Computed values

In experiments on CuO (C2/c), the volume is 10.13 Å³/atom (diffraction). DFT-PBE predicts that CuO in P42/mmc, No. 131 has an average volume per atom of 11 A^3/atom. In experiments on BaMn2As2 (tetragonal ThCr2Si2-type, I4/mmm), the ordered moment is 3.88 μB (for Mn, 10 K, neutron powder diffraction). DFT-PBE gives BaMn2As2 in I4/mmm, No. 139 (in the ferromagnetic phase) an average DOS within approximately ±0.4 eV of the Fermi level of 0.720 states/eV per atom, a spin polarisation in the vicinity of the Fermi level of -19.66 % and a maximum site-projected spin moment of 2.060 μ_B. DFT-PBEsol predicts that TiTaAl2 in C2/m, No. 12 (ε_[010] = +0.75%, uniaxial) has an average DOS within approximately ±0.4 eV of the Fermi level of 0.633 states/eV per atom. In the lab, CaAl2 (Fd-3m) shows a volume of 21.49 Å³/atom (diffraction). PET-OMat-S (machine-learned potential) gives C15 CaAl2 an average volume per atom of 21 A^3/atom. MACE-MPA-0 (machine-learned potential) predicts that CdSc2S4 in C2, No. 5 has an average volume per atom of 27 A^3/atom. DFT-PBE predicts that GeSi4C4Sn in Imm2, No. 44 (-2% (001) biaxial strain) has a calculated Eg of 0.0 eV. SevenNet-l3i5 (machine-learned potential) predicts that Hf2ZrNbO8 in Pmm2, No. 25 (+1.5% (001) biaxial strain) has an average volume per atom of 12 A^3/atom. DFT-PBEsol gives BeCdNCl in P3m1, No. 156 (10 GPa) (remark: without LO-TO splitting) a highest Γ-point phonon frequency of 1175 cm-1. DFT (LDA) gives R8 Ge an average DOS within approximately ±0.2 eV of the Fermi level of 0.110 states/eV per atom. PET-OMat-S (machine-learned potential) gives LiAgIn2Te4 in I-4, No. 82 a stiffness matrix element C44 of 14.39 GPa. DFT-PBE predicts that SnSi4C5 in R3m, No. 160 has a directional harmonic mean hole mass ⟨1/mh*⟩⁻¹ of 0.578 m0. DFT-PBEsol predicts that CaRuO3 in I4/mcm, No. 140 (lattice fixed to that of SrRuO3) has a net spin moment of 0.3 μB/atom. DFT (LDA) gives CdAuSb in P4/nmm, No. 129 (2 GPa) an a-axis length of 5.009 Å, a unit cell dimension c of 5.549 Å, a density ρ of 10.29 g cm⁻³, an average distance from each atom to its closest neighbor of 2.776 Å, a minimum first-shell coordination distance d_min of Sb of 2.778 Å and a maximum distance from Sb to its first-shell neighbors of 2.956 Å. DFT (LDA) predicts that BAlP2 in P-4m2 has an average volume per atom of 15 A^3/atom. rigid-ion Morse (force field) predicts that SnSiO4 in Pmn21, No. 31 (+1% (001) biaxial strain) has a strain energy of 2.479 meV/atom and a mean biaxial stress (tension positive) of 3.871 GPa. r²SCAN+D3(BJ) predicts that BiSbBr in Cm, No. 8 has a calculated direct band gap of 0.624 eV. DFT-PBE gives In4AlGaSb6 in P3m1, No. 156 (biaxially strained by -2.4% in the (0001) plane, cell otherwise fixed) an average distance from each atom to its closest neighbor of 2.741 Å, a minimum first-shell coordination distance d_min of Ga of 2.671 Å and a maximum distance from Ga to its first-shell neighbors of 2.719 Å. PET-MAD-S 1.6 (machine-learned potential) gives BaIn2P2 in P63/mmc, No. 194 a compression modulus of 52 GPa. DFT-PBEsol predicts that SnCdSSe in R3m, No. 160 has an average volume per atom of 23 A^3/atom. DFT-PBEsol gives Hf2CoNi3Si4 in C222, No. 21 a calculated Eg of 0.0 eV. AM05 gives Pt3Ag2Cu7 in P-4m2 an average DOS within approximately ±0.4 eV of the Fermi level of 0.399 states/eV per atom. SevenNet-0 (machine-learned potential) gives ZrSiC2 in P3m1 a wavenumber of the lowest-lying optical phonon at the Brillouin zone centre (negative if imaginary) of 55.70 cm-1. In experiments on unstrained GaBO3 (R-3c), the volume is 8.53 Å³/atom (100 K, diffraction). PET-MAD-S 1.6 (machine-learned potential) predicts that calcite-type GaBO3 (-2.4% (0001) biaxial strain) has an average volume per atom of 8 A^3/atom. PET-OMAD-S (machine-learned potential) gives Mn5Si3-type Y5Si3 an average volume per atom of 24 A^3/atom. HSE06@PBE predicts that BaZnSe2 in P3m1, No. 156 (1 GPa) has a calculated direct band gap of 1.829 eV. As measured, Ge3N4 (phase not stated) has a formation enthalpy of -63 kJ/mol. SevenNet-l3i5 (machine-learned potential) predicts that γ-Ge3N4 in Fd-3m has a formation energy of 0.0 eV atom⁻¹. r²SCAN+rVV10 gives Sn2GeSi in P-4m2, No. 115 (-1% (001) biaxial strain) an average volume per atom of 27 A^3/atom. SevenNet-l3i5 (machine-learned potential) predicts that MnFe2PdNi2 in Cm, No. 8 (+2.4% (001) biaxial strain) has an average volume per atom of 13 A^3/atom. DFT-PBEsol predicts that Cs4ZrGeCl12 in R-3m, No. 166 has an εs of 6. DFT-PBE gives NbZrTi2O8 in I-4m2, No. 119 an average volume per atom of 12 A^3/atom. DFT-PBEsol gives Ti3Al5 in Pmmm, No. 47 (ε_[100] = -1%, uniaxial) an average DOS within approximately ±0.2 eV of the Fermi level of 0.576 states/eV per atom, a strain energy of 0.867 meV/atom and a σ (uniaxial, tension positive) of -1.548 GPa. DFT-PBE predicts that TaNbCN in Cm, No. 8 (6 GPa) has an a-axis length of 7.697 Å, a lattice parameter b of 2.985 Å, a unit cell dimension c of 5.168 Å, a density ρ of 11.29 g cm⁻³, an average distance from each atom to its closest neighbor of 2.219 Å and a minimum first-shell coordination distance d_min of Nb of 2.222 Å.